crystal, symmetry, system, experiment, functional, cell volume per atom [Å³/atom]
Pb2Si6CGe7, P3m1, -, -, DFT-PBEsol, 21.8
BiAgAsI, Pm, P = 1.5 GPa, -, DFT-PBE, 27.8
Ta2Mo4CN5, P3m1, -, -, DFT-PBE, 10.5
nickeline (NiAs), P63/mmc, started as P63/mmc, volume = 14.07 Å³/atom (diffraction), DFT (r2SCAN), 14.1
YMg3Si2, P6/mmm, at 1 GPa, -, PET-MAD-S 1.6 (machine-learned potential), 20.4
rutile vanadium dioxide, P42/mnm, -, volume = 9.77 Å³/atom (diffraction), DFT-PBEsol, 9.6
Ge3Si3N8, P-6, -2% uniaxial strain along [0001], -, PET-OMat-S (machine-learned potential), 11.5
PdNi, C2/m, -, -, DFT-PBEsol, 12.6
magnesium zinc oxide MgZn2O3, P3m1, -1.5% (0001) biaxial strain, -, DFT-PBE, 12.1
In2Zr4BO, P-3m1, P = 8 GPa, -, PET-OMAD-S (machine-learned potential), 16.9
zeta′-SnAu5, -, -, volume = 17.88 Å³/atom (diffraction), DFT-PBE, 19.0
cooperite (platinum(II) sulfide), -, +2% (001) biaxial strain, unstrained PtS (P42/mmc): volume = 18.36 Å³/atom (diffraction), PW91, 19.5
SnHfGe2O8, I-4, -, -, MACE-MPA-0 (machine-learned potential), 10.6
ordered Mg0.75Zn0.25O, Imm2, -, -, DFT-PBE, 11.5
PbSb2O6 (lead metaantimonate), P-31m, +0.8% (10-10) biaxial strain, unstrained PbSb2O6 (P-31m): volume = 14.54 Å³/atom (diffraction), r2SCAN+rVV10+SOC, 14.6
ordered Cd0.8Hg0.2Te, Imm2, -, -, DFT-PBEsol, 34.2
HfSSe, P2/m, -, -, PBE+D3(BJ), 22.9
Cu2ZnSnO4, P4mm, -, -, rev-vdW-DF2, 14.5
ordered W0.75Mo0.25Se2, Pmm2, -0.8% [100] uniaxial strain, -, rev-vdW-DF2, 20.5
ThGeSe, I4/mmm, -2.4% [100] uniaxial strain, -, PET-OMat-S (machine-learned potential), 24.1
GaAl5P5N, Cm, -, -, PET-OMat-S (machine-learned potential), 18.9
scandium copper indium oxide ScCu4In3O8, C2/m, -1.6% (001) biaxial strain, -, MACE-MPA-0 (machine-learned potential), 13.9
Si3N4, P63/m, "at 20 GPa, started as P63", "Si3N4 (P63/m) at ambient pressure: volume = 10.39 Å³/atom (200 K, diffraction)", PBEsol+D3(BJ), 9.6
Zn2SSe, P3m1, -, -, DFT (LDA), 20.2
cubic magnesium germanide, -, -, -, DFT-PBE, 22.0
zirconium ruthenium niobium nitride ZrRu2Nb2N5, Imm2, P = 15 GPa, -, MACE-MPA-0 (machine-learned potential), 10.4
ZnMgSi2O6, R3, -, -, SevenNet-0+D3(BJ) (machine-learned potential), 9.0
ordered Sn0.125Si0.875C, R3m, -, -, PET-OMAD-S (machine-learned potential), 11.0
Ga5Sb4As, R3m, -, -, PET-OMat-S (machine-learned potential), 28.8
sodium lithium chromium fluoride NaLiCr2F8, Immm, +1.6% (100) biaxial strain, -, MACE-MPA-0 (machine-learned potential), 13.2
hafnium vanadium oxide HfVO4, P-4m2, P = 20 GPa, -, MACE-MPA-0 (machine-learned potential), 9.6
CdSrOTe, Cmcm, -, -, SevenNet-l3i5 (machine-learned potential), 24.6